DFT results

In4GaP2Sb3 (space group R3m), -2% biaxial strain in the (0001) plane
functional: r²SCAN
lowest optical-branch frequency at the BZ center (negative for an imaginary mode): 27.29 cm⁻¹

Ta$_3$Rh$_5$ (space group Cmmm, orthorhombic), (001)-plane biaxial strain: -0.8%
functional: GGA-PBEsol
remark: without LO-TO splitting
ω$_{max}$(Γ): 221 cm⁻¹

Ti6Nb4CoPd (space group I4/mmm)
functional: MACE-MPA-0 (machine-learned potential)
volume: 17 Å³/atom

HfW$_2$O$_8$ (hafnium tungstate) (space group P$\bar{3}$m1, trigonal)
functional: optB88-vdW
remark: without LO-TO splitting
ω$_{max}$(Γ): 1027 cm⁻¹

PbMgCd2TeSSe2 (space group P1)
functional: HSE
calculated bandgap energy: 2.1 eV

LaAgCdSb2 (space group P3m1), +1.5% shear strain between [11-20] and [1-100]
functional: SevenNet-0 (machine-learned potential)
energy difference ΔE with respect to the unstrained lattice: 0.311 meV atom⁻¹
shear component of the stress tensor: 0.232 GPa

FrNaTe (space group P4/nmm, tetragonal)
functional: r²SCAN
volume: 42 Å³/atom

Cs$_2$AsCl$_5$ (space group I4mm, tetragonal)
functional: GGA-PBEsol
lowest optical-branch frequency at the BZ center (negative for an imaginary mode): 35.48 cm⁻¹
mean electronic dielectric constant ε$_∞$: 2.996
static refractive index n(0) averaged over directions: 1.731
optical anisotropy Δn (n$_e$ − n$_o$): -0.138

MgHgTe2 (space group P3m1)
functional: MS-PBEl
ΔE$_f$: -0.6 eV atom⁻¹

MgCd$_5$Pt$_4$Au$_2$ (space group I4/mmm, tetragonal)
functional: rev-vdW-DF2
remark: doubtful: it includes the strain energy of another functional's geometry
ΔE$_f$: -0.4 eV atom⁻¹

nine-layer rhombohedral barium ruthenium trioxide
functional: r²SCAN
remark: without LO-TO splitting
ω$_{max}$(Γ): 645 cm⁻¹
experimental value: highest zone-centre phonon 625 cm⁻¹ (9-layer polytype, single crystal, 300 K, Raman scattering)

AlHf$_4$N$_4$ (space group I4/m, tetragonal), constrained to the ScHf$_4$N$_4$ lattice
functional: GGA-PBEsol
lowest optical-branch frequency at the BZ center (negative for an imaginary mode): 96.09 cm⁻¹

La$_2$PdZnAs$_2$O$_2$ (space group P$\bar{4}$m2, tetragonal), (110)-plane biaxial strain: +0.8%
functional: r²SCAN
N(E) within ~0.2 eV of E$_F$: 0.446 states/eV per atom
energy difference ΔE with respect to the unstrained lattice: 0.976 meV atom⁻¹
half-trace of the in-plane stress tensor (compression negative): 1.001 GPa

CsCl-type LaIn (space group Pm-3m)
functional: MS1
volume: 31 Å³/atom

Ru$_4$NiAu (space group P4/mmm, tetragonal)
functional: GGA-PBEsol
lowest optical-branch frequency at the BZ center (negative for an imaginary mode): 81.01 cm⁻¹

Ga$_2$AlB$_2$N$_5$ (space group Imm2, orthorhombic), at 2 gigapascals
functional: optB88-vdW
calculated bandgap energy: 3.0 eV

Sr3Ag2Mg2P4 (space group P-3m1)
functional: HSEsol
calculated bandgap energy: 0.7 eV

Mg$_2$HgZnSeTe$_3$ (space group Cm, monoclinic)
functional: r2SCAN+rVV10+SOC
direction-averaged hole mass m$_h$ (harmonic mean): 0.207 m_0

RuIrO$_4$ (space group Cmmm, orthorhombic)
functional: GGA-PBEsol
remark: without LO-TO splitting
ω$_{max}$(Γ): 717 cm⁻¹

CsAgZnSe$_2$ (space group I$\bar{4}$m2, tetragonal)
functional: AM05
max. Γ phonon freq. (computed cell): 193.3 cm⁻¹

CdZnTe$_2$ (space group R3m, rhombohedral)
functional: vdW-DF2
volume: 37 Å³/atom

LiCdPO$_4$ (space group I$\bar{4}$, tetragonal)
functional: TASK
electron effective mass m*: 0.64 m_0

MgSnO$_3$ (magnesium metastannate) (space group Pnma, orthorhombic)
functional: HSE
calculated direct band gap: 4.008 eV

HfTi$_2$Zn$_3$ (space group P$\bar{3}$m1, trigonal)
functional: rev-vdW-DF2
remark: doubtful: it includes the strain energy of another functional's geometry
ΔE$_f$: -0.2 eV atom⁻¹